Compound & Symmetry & Case & Theory & Remark & Result & experiment \\
\hline
SrRuIrGa2 & I-4m2 & - & DFT (PBEsol) & - & ρλ product along [001] 39.36 10⁻¹⁶ Ω m² & - \\
GaMg$_2$PN$_4$ & Pmn2$_1$, No. 31 & under biaxial strain of +1.6% in the (001) plane & PET-OMat-S (machine-learned potential) & - & volume per atom 11.5 Å³ per atom & - \\
HgZn3S4 & Cm & at 0.5 GPa & MACE-MPA-0 (machine-learned potential) & - & lowest zone-center optical phonon frequency (negative if imaginary) 37.83 1/cm & - \\
TaCu$_3$S$_3$Te & R3m, No. 160 & - & r2SCAN meta-GGA & - & lowest zone-center optical phonon frequency (negative if imaginary) 79.47 1/cm; lattice thermal conductivity at room temperature, averaged over x, y and z 4.303 W m-1 K-1; lattice thermal conductivity κ$_⊥$ (normal to c) at room temperature 4.208 W m-1 K-1; κ$_{ph}$ ∥ c at room temperature 4.493 W m-1 K-1; average lattice thermal conductivity of the isotopically pure crystal at room temperature 4.357 W m-1 K-1 & - \\
YLiTe$_2$ & R$\bar{3}$m, No. 166 & - & r2SCAN meta-GGA & - & volume per atom 28.9 Å³ per atom & - \\
IrLa$_6$O$_{12}$ & R$\bar{3}$, No. 148 & uniaxially strained by +1.6% along [0001] & HSE06 hybrid DFT & - & net magnetization 0.16 μ_B/atom & - \\
Zn$_2$HgTe$_3$ & P3m1, No. 156 & applied [1$\bar{1}$00]–[11$\bar{2}$0] shear of +3.6% & Stillinger-Weber (force field) & - & lowest zone-center optical phonon frequency (negative if imaginary) 36.92 1/cm & - \\
Cd$_3$PClI$_2$ & Pm, No. 6 & - & HSE06 hybrid DFT & - & lowest zone-center optical phonon frequency (negative if imaginary) 25.16 1/cm & - \\
Ga$_3$In$_3$As$_4$Sb$_2$ & P3m1, No. 156 & - & PET-MAD-S 1.6 (machine-learned potential) & - & formation energy from the elements -0.31 eV atom⁻¹ & - \\
BiAu$_2$CuSe$_4$ & I$\bar{4}$2m, No. 121 & - & SevenNet-0 (machine-learned potential) & - & highest phonon frequency at q = 0 for the cell used in the calculation 163.9 1/cm & - \\
InMgCa & P4/nmm, No. 129 & at p = 2 GPa & vdW-DF-cx & - & density of electronic states g(E) within roughly 0.2 eV on either side of the Fermi level 0.435 states/eV per atom & - \\
RuZrTe & F$\bar{4}$3m, No. 216 & uniaxially strained by +0.8% along [111] & DFT (PBEsol) & - & theoretical bandgap energy 0.97 eV & - \\
NbYO$_4$ & P2/c, No. 13 & - & DFT (PBEsol) & - & theoretical bandgap energy 3.39 eV & NbYO4 (monoclinic fergusonite, C2/c): band gap = 4.55 eV (powder, UV-vis diffuse reflectance) \\
InCoSc$_2$ & P4/mmm, No. 123 & - & HISS & - & density of electronic states g(E) within roughly 0.2 eV on either side of the Fermi level 0.335 states/eV per atom; spin polarization near the Fermi level 3.96 %; largest atomic spin magnetic moment 1.845 Bohr magnetons & - \\
diamond-cubic Ge & Fd$\bar{3}$m, No. 227 & - & DFT-LDA & without LO-TO splitting & maximum zone-center phonon frequency (no LO-TO splitting) 291 1/cm & highest zone-centre phonon = 301 cm⁻¹ (Raman spectroscopy) \\
Ga$_4$Zn$_2$InMgBa$_2$ & C222, No. 21 & - & PBEsol+D3(BJ) & - & density of electronic states g(E) within roughly 0.4 eV on either side of the Fermi level 0.384 states/eV per atom & - \\